Within r2SCAN, Sn₂SiGe₅ in Cm (biaxial ε_∥ = +1%, (001) plane) is found to have a unit cell dimension a of 13.86 angstrom, a b lattice parameter of 4.187 angstrom, a c lattice constant of 7.161 angstrom, a crystal density of 5.107 g/cc, an average nearest-neighbor distance of 2.493 angstrom and a shortest Sn–X distance (X in the first shell) of 2.623 angstrom.

Within PBEsol+DMFT, HfCo₅ in Cmmm is found to have a calculated bandgap of 0.00 eV.

Experimentally, TiSi2 (Fddd) has a = 4.8, b = 8.27, c = 8.55 Å (quoted from Rosenkranz and Frommeyer, on the paper's own axes) and a density of 4.13 g/cm³ (orthorhombic, X-ray density). Within r2SCAN, C54 titanium disilicide in Fddd is found to have a unit cell dimension a of 4.776 angstrom, a b lattice parameter of 8.226 angstrom, a c lattice constant of 8.527 angstrom, a crystal density of 4.125 g/cc and an average nearest-neighbor distance of 2.529 angstrom.

Ir₃Cu in P4/mmm was studied in HISS, where its volume per atom equals 13.4 A^3/atom.

BaScS₂F in P4/mmm was studied in PBEsol, where its static dielectric constant κ equals 25.4.

Within BEEF-vdW, HfTiPd₄Al₂ in P-6m2 is found to have an E_f of -0.67 eV/atom.

LiLa2AuO2Se2 in P-4m2 (+1.6% biaxial strain in the (001) plane) was studied in PBEsol (remark: doubtful), where its static dielectric constant κ equals 23.6.

CaNbO₃ in Imma was studied in rSCAN, where its density of states within about 0.4 eV of the Fermi energy equals 0.334 states/eV per atom.

Experiment gives Au3Cu (phase not stated) a formation enthalpy of -16.1 kJ/mol (298 K). L12 Au₃Cu was studied in MACE-MPA-0 (machine-learned potential), where its E_f equals -0.01 eV/atom.

Within BEEF-vdW, CaZnO₂ in P3₁21 is found to have a volume per atom of 14.5 A^3/atom.

Zr₃Ti₃Te₄ in Amm2 was studied in rVV10, where its E_f equals -0.54 eV/atom.

Within SevenNet-0 (machine-learned potential), RbAcSe₂ in P6₃/mmc is found to have an E_f of -1.83 eV/atom.

Sn₄SiGe₃ in R3m was studied in r2SCAN+SOC, where its E_f equals 0.11 eV/atom.

Within GAM, Ti₄CoSi in I422 is found to have a calculated bandgap of 0.00 eV.

Pd5Ni in P4/mmm was studied in SevenNet-0 (machine-learned potential), where its min. optical phonon freq. at Γ (imag. as negative) equals 67.31 cm-1.

Within r2SCAN+D3(BJ)-ATM, tin monocarbide in P4₂/mnm (+0.5% uniaxial strain parallel to [001]) (remark: doubtful) is found to have a static dielectric constant κ of 12.4.